Calculated properties

Task: estimate the r2SCAN meta-GGA result for La2Ti3O9 in P2/m.
Answer: density 5.36 g cm⁻³, energy above the lowest-energy combination of other phases 22 meV/atom and E$_{coh}$ 6.95 eV/atom

Experimentally, Ta2O5 (phase not stated) has a density of 8.2 g/cm³ (printed as specific gravity).
Q: What does DFT (PBEsol) give for B-Ta2O5 in C2/c?
A: The density is 8.76 g cm⁻³ and the energy above the lowest-energy combination of other phases is -92 meV/atom.

Q: What does r2SCAN meta-GGA give for La$_{3}$Cu$_{5}$ in No. 63?
A: The net spin moment is 0.0 μB/atom.

Q: What does an estimate of Ce³⁺'s light (r²SCAN+U ΔSCF and a learned potential's force constants, scaled to measurement) give for CaZn(SO$_{4}$)$_{2}$ in No. 12 (site: Zn)?
A: The estimated Ce³⁺ 5d–4f photoluminescence (PL) energy is 3.84 eV.

Q: What does vdW-DF3-opt2 give for W$_{3}$Se$_{2}$S$_{4}$ in No. 8?
A: The sliding energy barrier is 1.98 meV/Å².

Q: What does LAK give for Sr$_{47}$Mg$_{23}$Al$_{2}$P$_{48}$ in No. 6?
A: The density is 3.17 g cm⁻³ and the energy above the lowest-energy combination of other phases is 33 meV/atom.

Task: estimate the r²SCAN+U, at the ground state's structure result for Ba2LuScH2O4 in P3121, No. 152.
Answer: estimated energy of the trivalent cerium 5d state below the bottom of the conduction band 0.72 eV

Task: estimate the r²SCAN+D4 result for Si3SbAs3 in C2/m.
Answer: net spin moment 0.0 μB/atom

Task: estimate the DFT (PBEsol) result for Na2Ti4O9 in P-3c1.
Answer: E$_{f}$ -2.9 eV/atom

Task: estimate the r2SCAN meta-GGA result for YMnBi$_{2}$ in No. 164.
Answer: density 8.28 g cm⁻³, energy above the lowest-energy combination of other phases 104 meV/atom, E$_{coh}$ 3.46 eV/atom and density of states at the Fermi energy 0.43 per eV per atom

Q: What does r²SCAN+rVV10 give for BaMgTe$_{2}$ in No. 43?
A: The E$_{f}$ is -1.5 eV/atom.

Q: What does r2SCAN meta-GGA give for In$_{2}$GaN$_{3}$(010) in No. 36?
A: The ionisation energy is 5.4 eV.

As measured, NbC (Fm-3m) has a mean surface energy of 2.35 J/m².
Q: What does r2SCAN meta-GGA give for cubic columbium carbide?
A: The Wulff-averaged surface energy is 1.54 J m⁻², the area fraction of the dominant facet family in the Wulff shape is 100 %, the particle flatness (Wulff model) is 1, the elongation of the Wulff shape is 1 and the formation energy E$_{f}$ of 5 nm NPs is -0.476 eV/atom.

Task: estimate the r2SCAN meta-GGA result for Cs$_{5}$Nb$_{12}$O$_{32}$ in No. 10.
Answer: mean atomic volume 17 A^3/atom

Task: estimate the r2SCAN meta-GGA result for Mg$_{7}$MnScGa$_{8}$Al$_{7}$O$_{32}$ in No. 1.
Answer: calculated band gap 2.1 eV

Task: estimate the r2SCAN meta-GGA result for NaLi$_{4}$Mg$_{4}$Zn$_{5}$BeAl$_{5}$Te$_{20}$(100) in No. 82.
Answer: surface energy 0.5 J m⁻²

Task: estimate the r2SCAN meta-GGA result for Pb$_{4}$PtIr$_{3}$O$_{13}$ in No. 160.
Answer: calculated band gap 0.0 eV

Task: estimate the r²SCAN+rVV10 result for Na$_{2}$Si$_{2}$Se$_{5}$ in No. 63.
Answer: G 7 GPa and Young's modulus 19 GPa

Q: What does HSE06 hybrid DFT give for Sr3PtSe2 in Cmcm?
A: The calculated band gap is 0.0 eV.

Task: estimate the the study of a defect (r²SCAN+rVV10, along one configuration coordinate) result for N on O's site in HgTiO3 in R-3.
Answer: room-temperature linewidth of the acceptor emission band 0.51 eV and Huang-Rhys factor of the defect 12.3

Task: estimate the HSE06 hybrid DFT result for CdInAsTe in No. 31.
Answer: calculated band gap 0.8 eV

Q: What does r²SCAN+U give for Mg$_{32}$PtV$_{7}$O$_{40}$ in No. 10?
A: The mean atomic volume is 10 A^3/atom.

Task: estimate the r²SCAN+rVV10 result for AlNbTe2I5 in C2/m.
Answer: net spin moment 0.0 μB/atom

Task: estimate the DFT (PBEsol) result for Ti$_{2}$WNi(221) in No. 225 (no spin).
Answer: surface energy 2.7 J m⁻²